Computed values

compound & symmetry & system & functional & remark & result & observed \\
\hline
BSbO4 & I4_1/amd & - & PBEsol & - & formation energy -1.72 eV/atom & - \\
hcp Cu & P63/mmc & - & SevenNet-l3i5 (machine-learned potential) & - & average volume per atom 11.8 Å³/atom & Cu (Fm-3m): volume = 11.81 Å³/atom (diffraction) \\
Al4P2AsSb & Pmm2 & +2% uniaxial deformation along [010], cell otherwise fixed & PBEsol0 & - & calculated energy gap 1.80 eV & - \\
TiGe2O6 & C222 & on the lattice of SnGe2O6 & PBEsol & - & mean nearest-neighbour distance 1.760 angstrom; average Ti-site bond length (4 nearest neighbors) 1.812 angstrom & - \\
CoNiO2 & P2/m & +2.4% biaxial strain in the (001) plane & SevenNet-l3i5 (machine-learned potential) & doubtful: it relaxed to a cell whose proportions differ from the given one's by over 8% & total energy per atom referenced to zero strain 7.844 meV per atom; direction-averaged in-plane stress σip (positive for tension) 5.005 GPa & - \\
Zn2SSe & P3m1 & biaxially strained by +3% in the (11-20) plane, cell otherwise fixed & Stillinger-Weber (force field) & - & total energy per atom referenced to zero strain 21.01 meV per atom; direction-averaged in-plane stress σip (positive for tension) 4.980 GPa & - \\
Hf3Ti3C4 & P3m1 & - & MACE-MPA-0 (machine-learned potential) & - & formation energy -0.72 eV/atom & - \\
MnFe2Pd3Ni6 & Pmm2 & - & MACE-MPA-0 (machine-learned potential) & - & lowest Γ-point phonon frequency excluding acoustic modes (imaginary reported as negative) 91.33 cm⁻¹ & - \\